First-principles data

1. dolomite CaMg(CO<sub>3</sub>)<sub>2</sub>: optB88-vdW bulk elastic modulus 96 GPa; vs measured: bulk modulus 94.9 GPa (dolomite, single crystal, 298 K, adiabatic)
2. antifluorite Li2Se [Fm-3m]: LAK V/N 18.2 Å³/atom; vs measured: volume 18.05 Å³/atom (diffraction)